First-principles data

Within PBE+D3(BJ), Mo2S3Se (space group Pmm2) ((010)-plane biaxial strain: +2.4%) is found to have a harmonic mean of the directional hole effective masses of 0.660 m0, an energy difference ΔE with respect to the unstrained lattice of 15.68 meV/atom and an avg. in-plane stress (+ = tension) of 5.828 GPa.
LiInSe2 (space group Pna21) was studied in PBEsol+D3, where its calculated energy band gap equals 1.65 eV. In experiments on LiInSe2 (Pna21), the band gap is 2.85 eV.
Within r²SCAN, AlGa3Bi4 (space group P-43m) (remark: doubtful: it includes the strain energy of another functional's geometry) is found to have a ΔH_f of -0.04 eV atom⁻¹.
Within PBE, HfTi3O8 (space group Immm) (+0.75% uniaxial strain along [010]) is found to have a d_max from O to its first coordination shell of 2.083 angstrom and a mean transverse strain ε_trans of -0.101 %.
Within PBEsol, Pb2SnSSe2 (space group Immm) (uniaxially strained by +0.75% along [100]) is found to have a cell volume per atom of 26.9 A^3/atom.
BiSbTe2 (space group P3m1) was studied in MACE-MPA-0+D3(BJ) (machine-learned potential), where its bulk modulus K equals 40 GPa.
MnO (space group R-3m) was studied in PBEsol, where its magnetic moment equals 0.00 μB/atom.
Within LDA, Sn2HfSiO8 (space group Cmm2) (remark: doubtful: it includes the strain energy of another functional's geometry) is found to have a ΔH_f of -2.72 eV atom⁻¹.
Within PET-OMAD-S (machine-learned potential), PtCu2 (space group P-3m1) is found to have a cell volume per atom of 12.8 A^3/atom.
Sc2Ge2S5 (space group P-3m1) was studied in GLLB-SC, where its harmonic mean of the directional hole effective masses equals 0.438 m0.
TiFe2Pd (space group P4mm) was studied in SCAN (remark: doubtful), where its DOS within ~0.2 eV of E_F equals 0.727 states/eV per atom, its average band velocity magnitude at E_F equals 3.032 10⁵ m/s, its spin polarization near the Fermi level equals -40.45 % and its maximum local spin moment equals 3.122 Bohr magnetons.
Ce3ZrO8 (space group C2/m) (at 20 GPa) was studied in PBEsol (remark: without LO-TO splitting), where its highest Γ-point phonon frequency equals 639 cm-1.
Within SevenNet-l3i5 (machine-learned potential), Sr2AlNbO6 (space group P4/mmm) (-2% biaxial strain in the (100) plane) is found to have an energy difference ΔE with respect to the unstrained lattice of 10.38 meV/atom and an avg. in-plane stress (+ = tension) of -6.881 GPa.
trigonal K2GeF6 (uniaxially strained by -0.5% along [0001]) was studied in r²SCAN, where its energy difference ΔE with respect to the unstrained lattice equals 0.139 meV/atom and its σ_uniaxial (tensile > 0) equals -0.259 GPa.
Ge4SSe3 (space group Pm) (+1% uniaxial strain along [001], other dimensions held) was studied in GLLB-SC, where its calculated energy band gap equals 1.38 eV. Experiment gives GeS0.25Se0.75 (alloy, Pnma) a band gap of 1.27 eV (nanostructure, diffuse reflectance).
Within WC, RuCuAg (space group I4mm) ((110)-plane biaxial strain: +1%) is found to have a calculated energy band gap of 0.00 eV.
GeSe (space group F-43m) was studied in SCAN (remark: doubtful: it includes the strain energy of another functional's geometry), where its ΔE relative to the B1 phase equals 283.7 meV/atom.
InN was studied in SevenNet-l3i5+D3(BJ) (machine-learned potential), where its cell volume per atom equals 15.8 A^3/atom. In the lab, it shows a volume of 15.39 Å³/atom (diffraction).
Within LDA, a two-dimensional structure of AlBSb2 (remark: without LO-TO splitting) is found to have a highest Γ-point phonon frequency of 684 cm-1.
KLaTiNbO6 (space group F-43m) (at a pressure of 2.5 GPa) was studied in r²SCAN, where its DOS within ~0.2 eV of E_F equals 0.209 states/eV per atom.
Within PET-OMat-S (machine-learned potential), PbSnNSb (space group P3m1) is found to have an elastic modulus C44 of 0.82 GPa and a Poisson's ratio ν_H in the Hill approximation of 0.402.
Within HSE06, a two-dimensional structure of PbGeO2 is found to have a valence band maximum below the vacuum level of 5.16 eV.
CaCeFe2O6 (space group R32) (at 2 GPa) was studied in PBEsol, where its relative volume variation equals -1.117 %.
Within PBEsol, Pb2TiZrO6 (space group I4mm) is found to have a ΔH_f of -2.49 eV atom⁻¹.